Simulation summary

We ran DFT-PBEsol on Xe in Fm-3m, #225 and found that its calculated electronic band gap is 6.17 eV. Experiment gives Xe (solid) a band gap of 9.3 eV (solid, at zero pressure).
We ran MGGAC on Pu4As3P in Pm-3m (+0.5% biaxial strain in the (001) plane) and found that its D(E) averaged from about 0.2 eV below to about 0.2 eV above EF is 0.617 states/eV per atom, its spin polarization P close to the Fermi level is 77.54 % and its largest local magnetic moment (spin contribution) is 4.903 μB.
We ran DFT-r2SCAN on Mo6Ta5Nb in Immm, #71 (shear strain of +1.8% between the [001] and [010] directions) and found that its average nearest-neighbor distance is 2.761 angstrom, its shortest bond length from Mo to its first coordination sphere is 2.758 angstrom and its distance from molybdenum to the furthest atom in its first coordination sphere is 2.818 angstrom.
When CuAuLa2 in Pmc2_1, #26 is calculated with r2SCAN+D3(BJ), the D(E) averaged from about 0.2 eV below to about 0.2 eV above EF is 0.662 states/eV per atom.
We ran DFT-PBEsol on Cd2SrCl6 in C2/m, #12 and found that its electron effective mass m* is 0.43 m0.
When InAl3As2Sb2 in P3m1 is calculated with DFT-PBEsol, the volume is 27.2 A^3/atom.
We ran DFT-PBEsol on AlGa4As2Sb3 in Imm2, #44 and found that its formation energy from the elements is -0.19 eV atom⁻¹.
We ran DFT-PBEsol on AuYSrSe3 in Cmcm, #63 and found that its volume is 24.5 A^3/atom.
When Ti10B5CSi4 in Pm, #6 is calculated with DFT-r2SCAN, the shortest bond length from C to its first coordination sphere is 2.104 angstrom and the distance from carbon to the furthest atom in its first coordination sphere is 2.221 angstrom.
When GaBN2 in P-6m2, #187 (at a pressure of 4 GPa) is calculated with GW (G₀W₀@r2SCAN), the calculated electronic band gap is 2.29 eV.
When CoYC in P4_2/mmc, #131 is calculated with DFT-r2SCAN, the formation energy from the elements is -0.41 eV atom⁻¹.
When AlTi2C MAX phase in P6_3/mmc, #194 (+2% [0001] uniaxial strain, lateral dimensions fixed) is calculated with DFT-PBEsol, the D(E) averaged from about 0.2 eV below to about 0.2 eV above EF is 0.346 states/eV per atom, the energy difference ΔE with respect to the unstrained lattice is 4.739 meV/atom and the uniaxial stress σ (positive in tension) is 5.400 GPa.
When ZnTi2Br4 in C2/m, #12 is calculated with r2SCAN+rVV10, the calculated density is 4.205 g cm⁻³, the average nearest-neighbor distance is 2.711 angstrom, the unit-cell parameter a is 18.21 angstrom, the cell length b is 3.388 angstrom, the c lattice constant is 6.158 angstrom and the lattice angle β of the conventional cell is 92.13 °.
When SnCr2FeO6 in R3, #146 is calculated with DFT-HSE06, the largest local magnetic moment (spin contribution) is 3.721 μB.
When MnBaAs2O8 in C2/m, #12 is calculated with PBEsol+DMFT, the largest local d moment surviving at long times in the paramagnet is 2.947 μB and the maximum equal-time d-shell moment is 3.141 μB.
When CuPtCo5 in I4mm, #107 is calculated with DFT-HSE06 (remark: doubtful: it includes the strain energy of another functional's geometry), the formation energy from the elements is -0.10 eV atom⁻¹.
We ran DFT-HSE06 on AlB2-type CrB2 and found that its volume is 7.9 A^3/atom. In the lab, it shows a volume of 7.82 Å³/atom (diffraction).
We ran DFT-HSE06 on BiNdLaO2 in P4/mmm, #123 and found that its largest local magnetic moment (spin contribution) is 2.825 μB.
We ran MACE-MPA-0 (machine-learned potential) on CHN5Te3 in Cc, #9 (remark: doubtful: it includes the strain energy of another functional's geometry) and found that its formation energy from the elements is 0.49 eV atom⁻¹.
When Zr3W2C5 in R-3m, #166 is calculated with DFT-PBEsol, the volume is 11.6 A^3/atom.
We ran DFT-r2SCAN on Rb2CoF4 in I4/mmm (+2% uniaxial strain along [110]) and found that its volume is 16.8 A^3/atom.
When SnZrSe2Te2 in P2/m, #10 is calculated with DFT-HSE06, the calculated electronic band gap is 0.00 eV.
We ran DFT-r2SCAN on FeZn2InN in P4/mmm (remark: not the ground state; doubtful: the cell isn't fully relaxed) and found that its volume is 14.5 A^3/atom.
When Ni in Pm-3n is calculated with LAK, the D(E) averaged from about 0.2 eV below to about 0.2 eV above EF is 1.050 states/eV per atom, the spin polarization P close to the Fermi level is -75.58 % and the largest local magnetic moment (spin contribution) is 0.863 μB. Measurements on Ni (fcc, Fm-3m) find an ordered moment of 0.6 μB (for Ni, 0 K, neutron diffraction).
When C28H30O2S2 in P-1 is calculated with rVV10, the hole effective mass (harmonic mean over directions) is 2.227 m0.
When Mo2TiWO8 in Cm, #8 is calculated with DFT-HSE06, the calculated electronic band gap is 0.00 eV.
We ran BEEF-vdW on Zr4HfTaMo2C8 in C2/m and found that its calculated electronic band gap is 0.00 eV.
When Bi2PbS4 in R-3m, #166 is calculated with DFT-r2SCAN, the electron effective mass m* is 0.24 m0.
When Cr2AgScO8 in I-4m2, #119 (at a pressure of 12 GPa) is calculated with DFT-PBEsol (remark: doubtful: the gap is so narrow that the bands may be inverted), the hole effective mass (harmonic mean over directions) is 1.643 m0.
We ran BEEF-vdW on LuMg2SbO6 in R3, #146 and found that its electron effective mass m* is 0.41 m0.
We ran DFT-HSE06 on Al4GaP2As3 in R3m, #160 (shear strain of +3.6% between the [11-20] and [0001] directions) and found that its calculated direct band gap is 2.467 eV, its energy difference ΔE with respect to the unstrained lattice is 3.779 meV/atom and its shear stress component is 1.533 GPa.
When SnPd5Te2 in I4/mmm, #139 is calculated with LDA (VWN), the D(E) averaged from about 0.2 eV below to about 0.2 eV above EF is 0.361 states/eV per atom.